With PBEsol, at 300 K with vibrations, on the crystal relaxed again in that, we obtain for BrFPb (space group P4/nmm) a mean atomic volume of 22 A^3/atom. In the lab, it shows a volume of 22.10 Å³/atom (diffraction). Calculations on Ga4S7Sn (space group Pc) with revPBE yield a theoretical band gap of 2.1 eV. Measurements on it find a band gap of 3.1 eV. With DFT-r2SCAN, we obtain for orthorhombic SiS2 (space group Ibam) a formation enthalpy of -0.8 eV per atom. Experimentally, SiS2 (Ibam) has a formation enthalpy of -250 kJ/mol (298 K, thermochemical tables). With r2SCAN+rVV10, we obtain for half-Heusler NiSnZr (space group F-43m) a K_0 of 136 GPa. Calculations on orthorhombic BaBr2 with r2SCANh yield a theoretical band gap of 5.5 eV. With B3LYP, we obtain for Ba3MgO9Ta2 (space group P-3m1) a mean atomic volume of 14 A^3/atom. In the lab, Ba3MgO9Ta2 (P-3m1) shows a volume of 13.65 Å³/atom (diffraction). With vdW-DF3-opt2, we obtain for L21 CuRh2Sn a length of lattice vector a of 6.171 Å. In experiments on it, a = 6.146 Å (diffraction). Calculations on sylvanite (AgAuTe4) with OFR2 yield a shear modulus of a randomly oriented polycrystal of 21.1 GPa, an orientation-averaged Young's modulus of 52.6 GPa, an effective isotropic Poisson ratio of 0.248, a C11 of 63.9 GPa, a C12 of 26.1 GPa and a C13 of 22.9 GPa. Calculations on Ag2BaS4Sn (space group I222) with SCAN yield a length of lattice vector a of 6.830 Å, a b of 7.222 Å and a c of 8.204 Å. As measured, it has a = 6.854, b = 7.127, c = 8.117 Å (diffraction, on the paper's own axes). With PBE0, we obtain for Cl7Nb3Se5 (space group P21/m) (remark: it relaxed far from the starting structure) a length of lattice vector a of 9.091 Å, a b of 12.557 Å, a c of 8.505 Å and a β angle of 105.70 degrees. Calculations on thiospinel Cr2MnS4 with HSE06+D3 (remark: D3 may have made this false) yield a length of lattice vector a of 10.020 Å. When it is measured, a = 10.07 Å (spinel). With PBE0, we obtain for Cd2Sb2Sr (space group P-3m1) (geometry optimized at the r²SCAN+rVV10 level) a theoretical band gap of 1.2 eV.